Calculated properties

Within GGA-PBE, Y3FeB7 (Cmcm) is found to have a unit cell dimension a of 3.413 Å, a unit-cell parameter b of 15.70 Å and a lattice parameter c of 9.297 Å. In the lab, it shows a = 3.423, b = 15.859, c = 9.396 Å (diffraction, on the paper's own axes). Mo3Mn2FeB (molybdenum manganese iron boride) (Fd-3m) was studied in GGA-PBE, where its unit cell dimension a equals 11.18 Å. Within GGA-PBE, Y3CoAu5 intermetallic (R-3) is found to have a unit cell dimension a of 8.477 Å and a lattice parameter c of 18.14 Å. InC (indium carbide) (P63/mmc) was studied in GGA-PBEsol, where its unit cell dimension a equals 3.839 Å, its lattice parameter c equals 5.002 Å, its crystallographic density D_x equals 6.599 g/cm3 and its average nearest-neighbor distance ⟨d_NN⟩ equals 2.216 Å.